ordered In0.5Al0.5N (No. 156) by r2SCAN+D3(BJ) → hole mass (harmonic mean over directions) 0.495 m_e
Al2BiP (No. 166) by GGA-PBEsol → lattice constant a 3.691 Å, lattice constant c 20.83 Å, density 5.960 g/cm³, mean distance to the nearest neighbour 2.644 Å, shortest distance from Bi to its first shell of neighbours 3.005 Å, longest distance from Bi to its first shell of neighbours 3.005 Å
Cu2Sb2Sr (No. 129), -0.5% biaxial strain in the (001) plane by GGA-PBEsol → volume 21.7 Å³/atom
InSi (No. 225) by r2SCAN+D3(BJ) → theoretical band gap 0.00 eV
ordered AlTe0.5Se0.375S0.125 (No. 156), -3.6% biaxial strain in the (0001) plane by r2SCAN+D3(BJ) (remark: doubtful) → mean electron mass 0.61 m_e
NaAg2 (Fd-3m), at 2.5 GPa by PW91 → Poisson's ratio (Hill average) 0.305, longitudinal speed of sound in a polycrystal 4.087 km/s, transverse speed of sound in a polycrystal 2.163 km/s, elastic Debye temperature 263.4 K; vs lab value: NaAg2 (Fd-3m) at ambient pressure: Debye temperature = 233 K (polycrystal, calorimetric, low-temperature heat capacity)
CaNb2O6Ta (No. 38), -4.5% biaxial strain in the (100) plane, other dimensions held by GGA-PBEsol → density of states within about 0.2 eV of the Fermi level 0.418 states/eV per atom, energy relative to the unstrained cell 73.05 meV/atom, mean in-plane stress, positive in tension -22.12 GPa
GaN3ScY (No. 6) by r²SCAN → mean distance from the Ga site to its first shell of neighbours 2.201 Å
FeMnNi2 (No. 119) by GGA-PBEsol (remark: not the ground state) → net moment 0.54 μB/atom
AlCu6Sn (No. 25), -1.5% uniaxial strain along [001] by SevenNet-0 (machine-learned potential) → energy relative to the unstrained cell 0.529 meV/atom, uniaxial stress, positive in tension -0.819 GPa
Ti3InN (Pm-3m), +2.25% uniaxial strain along [110] by SevenNet-0+D3(BJ) (machine-learned potential) → volume 14.4 Å³/atom
ordered Ge0.75Si0.25 (No. 115) by r²SCAN → energy of formation 0.01 eV/atom